First-principles data

PBEsol gives a neutral Ga vacancy (site 1 of 2) in GaAlN2 (P3m1) (32-atom cell) an average nearest-neighbor outward relaxation at the defect site of 0.180 angstrom and a maximum host-atom displacement of 0.188 angstrom.
LDA gives CoPdNi intermetallic (P3m1, No. 156) (remark: doubtful: it includes the strain energy of another functional's geometry) an enthalpy of formation of 0.1 eV per atom.
r2SCAN gives the (1 1 0) face of AgCoAl intermetallic (I4mm, No. 107) (10.2 Å thick film) a surface energy of 1.7 J/m^2.
r2SCAN predicts that the (010) surface of Zr2NbMoC4 (C2/m) (4.8 Å film) (remark: doubtful: it includes the strain energy of another functional's geometry) has a surface energy of 3.1 J/m^2.
PET-MAD-S 1.6 (machine-learned potential) gives the (1 0 0) face of cadmium mercury telluride (Cd4HgTe5) (I-4, No. 82) (20.5 Å thick film) a surface energy of 0.5 J/m^2.
PBE+D3(BJ) predicts that a 2D form of indium sulfide (InS) (C2/m, No. 12) (2 layers thick) has an EA of 3.9 eV.
PBE predicts that the (0 1 0) face of mercury zinc telluride (Hg2ZnTe3) (Imm2, No. 44) (20.6 Å thick film) has an EA of 4.7 eV.
PBE gives Co2PtNi intermetallic (Pmmm, No. 47) an electronic density of states near the Fermi level (within about 0.4 eV) of 1.131 states/eV per atom, a degree of spin polarisation around E_F of -64.52 % and a largest local magnetic moment (spin contribution) of 1.791 μ_B.
PBEsol predicts that calcium hafnium zirconium telluride (Ca4HfZr3Te12) (P-1, No. 2) has a mean separation ⟨d⟩ between zirconium and its 6 closest neighbors of 2.869 angstrom.
r2SCAN+D3(BJ) predicts that Sn3GeO8 (Immm, No. 71) has a calculated largest energy gap near the Fermi level of 1.649 eV and a calculated occupied-unoccupied gap of 1.649 eV.
PBE gives the (11-20) face of cadmium mercury zinc selenide (CdHgZnSe3) (P3m1, No. 156) (6.4 Å thick film) a surface energy of 0.2 J/m^2.
r2SCAN gives Ge3Si5 (P3m1, No. 156) a calculated largest energy gap near the Fermi level of 0.525 eV and a calculated occupied-unoccupied gap of 0.525 eV.
rSCAN predicts that the (010) surface of SnGeSb2Se2Te3 (Cm) (11.8 Å film) has an ionization energy of 4.7 eV.
PBE+D3(BJ) gives a 2D form of molybdenum telluride (MoTe2) (P21/m, No. 11) (number of layers: 1) an electron work function of 4.4 eV. In the lab, MoTe2 (1T' (monoclinic), P21/m) shows a work function of 4.5 eV (film, UPS).
WC predicts that the (1 0 0) face of PtNiGeSi (Pmn21, No. 31) (10.7 Å thick film) has a total density of states (TDOS) at E_F of 0.317 states/eV per atom.
PBE predicts that hafnium zirconium carbide (HfZrC2) (R-3m, No. 166) (remark: doubtful: it includes the strain energy of another functional's geometry) has an enthalpy of formation of -1.0 eV per atom.